Simulation summary

Q: What does r²SCAN+D3(BJ) give for SnCl4 (space group P2/c)?
A: The mean distance from Sn to its 6 nearest neighbours is 2.475 Å.

Q: What does TPSS give for Ga2Al2SiCO2 (space group P3m1, trigonal) (1:1 superlattice)?
A: The density of states within about 0.4 eV of the Fermi level is 0.254 states/eV per atom.

Q: What does PBE+D3(BJ) give for a two-dimensional structure of Bi2SSe2?
A: The electron affinity is 4.97 eV.

Q: What does GGA-PBE give for LiScSeS (space group P3m1, trigonal) (2:2 superlattice)?
A: The hole mass (harmonic mean over directions) is 0.689 m_e.

Task: estimate the r²SCAN+rVV10 result for a two-dimensional structure of BiSbSe2Te (bilayer, 0° twist, Se atop Se).
Answer: ionization potential 5.70 eV

Q: What does vdW-DF-cx give for a two-dimensional structure of GaS (180°-twisted bilayer, S-on-Ga stacking)?
A: The ionization potential is 6.07 eV.

Task: estimate the rev-vdW-DF2 result for TaMoSe4 (space group P-6m2).
Answer: density of states within about 0.4 eV of the Fermi level 0.362 states/eV per atom

Task: estimate the r²SCAN result for LaPtGe (space group I41md).
Answer: density of states within about 0.4 eV of the Fermi level 0.590 states/eV per atom

Q: What does MS2 give for HgMgSe2 (space group P63mc, hexagonal)?
A: The mean electron mass is 0.07 electron masses.

Q: What does r²SCAN give for MnPtTe2 (space group Pmma)?
A: The density of states within about 0.4 eV of the Fermi level is 0.533 states/eV per atom, the spin polarisation near the Fermi level is -15.61 % and the largest spin moment on one atom is 3.686 μB.

Task: estimate the PET-OMat-S (machine-learned potential) result for OsAsP (space group P21212, orthorhombic) (2:2 superlattice).
Answer: bulk modulus 186 GPa

Task: estimate the DFT-LDA result for Be4IBr6Cl (space group Pm, monoclinic) (1:1 superlattice) (remark: doubtful).
Answer: hole mass (harmonic mean over directions) 3.579 m_e

Q: What does GGA-PBEsol give for Nb2TiVSi4 (space group Pmm2, orthorhombic)?
A: The volume is 14.7 Å³ per atom.

Task: estimate the GGA-PBEsol result for a sheet of Tl2O (two layers, turned 180°, Tl over Tl).
Answer: electron affinity 4.29 eV

Q: What does GGA-PBEsol give for Co2Sb2PS (space group Pm, monoclinic)?
A: The mean distance from Co to its 6 nearest neighbours is 2.369 Å.

Q: What does SCAN give for Ta (space group Im-3m, cubic)?
A: The volume is 17.6 Å³ per atom.
Measurements on Ta (Im-3m) find a volume of 18.01 Å³/atom (diffraction).

Task: estimate the PET-OMAD-S (machine-learned potential) result for Mg3Sb2P4 (space group P-43m, cubic).
Answer: shear modulus (Hill average) 7.34 GPa, Young's modulus (Hill average) 21.06 GPa, elastic constant C11 71.51 GPa, elastic constant C12 44.40 GPa, elastic constant C44 4.74 GPa and Poisson's ratio (Hill average) 0.434

Q: What does r²SCAN give for Cu2In5Sn (space group P4mm)?
A: The density of states within about 0.4 eV of the Fermi level is 0.357 states/eV per atom.

Task: estimate the MACE-MPA-0 (machine-learned potential) result for YbRbSSe (space group R3m).
Answer: elastic constant C44 14.83 GPa and highest zone-centre vibration of the computed cell 191.5 cm⁻¹

Task: estimate the MACE-MPA-0+D3(BJ) (machine-learned potential) result for BaSrZrSnO6 (space group P4/mmm, tetragonal) (2:2 superlattice).
Answer: volume 14.4 Å³ per atom

Task: estimate the GGA-PBE result for Cu6PdRhN2 (space group P4/mmm) (2 + 2 superlattice).
Answer: volume 11.7 Å³ per atom

Task: estimate the GGA-PBEsol result for RuCoZnSi (space group F-43m).
Answer: energy of formation -0.39 eV per atom

Task: estimate the RPBE result for MnNiSi (space group P63/mmc, hexagonal).
Answer: net moment 0.79 μB per atom
As measured, MnNiSi (Pnma) has a saturation moment per atom of 0.773 μB (300 K, at 20 kOe).

Task: estimate the revPBE result for MgZnSi2O6 (space group Cm, monoclinic) (1:1 superlattice).
Answer: mean electron mass 0.33 electron masses

Q: What does PW91 give for PdPtGeSi (space group P21) (2 + 2 superlattice)?
A: The volume is 16.2 Å³ per atom.

Q: What does GGA-PBEsol give for LaScTaNbO8 (space group P1) (2 + 2 superlattice)?
A: The hole mass (harmonic mean over directions) is 2.002 m_e.

Task: estimate the r²SCAN result for Sn2Pb2Se2TeS (space group P4/mmm, tetragonal) (1:1 superlattice).
Answer: energy of formation -0.46 eV per atom

Q: What does DFT-LDA give for CoNiGeSi (space group P21/m, monoclinic) (1:1 superlattice)?
A: The density of states within about 0.4 eV of the Fermi level is 0.444 states/eV per atom.

Q: What does vdW-DF-C09 give for CoPdNi2Ge2Si2 (space group Pm, monoclinic) (1:1 superlattice) (remark: doubtful: it includes the strain energy of another functional's geometry)?
A: The energy of formation is -0.42 eV per atom.

Q: What does DFT-LDA give for K4Cl2IBr (space group P2/c) (2 + 2 superlattice)?
A: The mean electron mass is 0.37 electron masses.

Q: What does revPBE give for InGaAl2O6 (space group Cm) (1 + 1 superlattice)?
A: The volume is 11.4 Å³ per atom.

Task: estimate the GGA-PBE result for CaH2 (space group Fm-3m, cubic) (remark: doubtful: the gap is so narrow that the bands may be crossed or inverted).
Answer: calculated band gap 0.12 eV